Computed values

Compound; Symmetry; Case; measured; Functional; Remark; Result
LaFe4P12; Im-3; -; -; PBEsol; doubtful; density of states within about 0.4 eV of the Fermi level 0.291 states/eV per atom
C2Si3; Imm2; -; -; LDA; -; volume 11.5 Å³ per atom
Al2CS; P3m1; -; -; LDA; -; volume 14.9 Å³ per atom
SnCdO2; I4mm; -; -; PBE; -; "density 5.794 g/cm³; mean distance to the nearest neighbour 2.197 Å"
PbGeTi2O6; I4mm; -2% biaxial strain in the (001) plane; -; PBE; -; "lattice constant a 5.249 Å; lattice constant c 10.07 Å; density 5.644 g/cm³; mean distance to the nearest neighbour 1.945 Å; shortest distance from Ti to its first shell of neighbours 1.722 Å; longest distance from Ti to its first shell of neighbours 1.722 Å"
Ti2O3; R-3m; -; Ti2O3 (R-3c): formation enthalpy = -367 kcal/mol (298 K); PBE; -; energy of formation -2.54 eV per atom
rock-salt thallium monobromide; -; +2.4% uniaxial strain along [001], other dimensions held; unstrained TlBr (Pm-3m): smallest direct gap = 3.05 eV (optical); LDA; -; calculated smallest direct gap 1.835 eV
chalcopyrite ZnSnP2; I-42d; -; band gap = 1.45 eV (298 K); GLLB-SC; -; calculated smallest direct gap 1.675 eV
SrAl2ZrO6; I-42m; -; -; rSCAN; -; energy of formation -3.30 eV per atom
Ga3AlAs4; P3m1; -; -; PET-OMAD-S (machine-learned potential); -; volume 22.8 Å³ per atom
ZnGa6SiN8; P-42m; -; -; GFN1-xTB (tight binding); -; "shear modulus (Hill average) 50.07 GPa; Young's modulus (Hill average) 127.8 GPa; elastic constant C11 143.1 GPa; elastic constant C12 72.13 GPa; elastic constant C13 70.74 GPa; elastic constant C33 145.3 GPa"
Cd3InAlO6; R3m; on the lattice of Zn3InAlO6; -; PBEsol; -; "mean distance to the nearest neighbour 2.012 Å; mean distance from the Cd site to its 4 nearest neighbours 2.050 Å"
2H-carborundum; -; +2.4% uniaxial strain along [1-100], other dimensions held; unstrained SiC (3-layer polytype, F-43m): highest zone-centre phonon = 795 cm⁻¹ (Raman); PBEsol; without LO-TO splitting; top optical phonon 812 cm⁻¹
W2MoReS8; P3m1; -2.4% uniaxial strain along [11-20]; -; PBE+D3(BJ); -; "density of states within about 0.4 eV of the Fermi level 0.239 states/eV per atom; energy relative to the unstrained cell 6.393 meV/atom; uniaxial stress, positive in tension -5.111 GPa"
GaAlP2; Pmn21; -; -; PBEsol; -; "transverse speed of sound in a polycrystal 3.840 km/s; elastic Debye temperature 466.1 K"
TiTaSi2; Pm; at 2.5 GPa; -; r2SCAN+SOC; -; calculated band gap 0.00 eV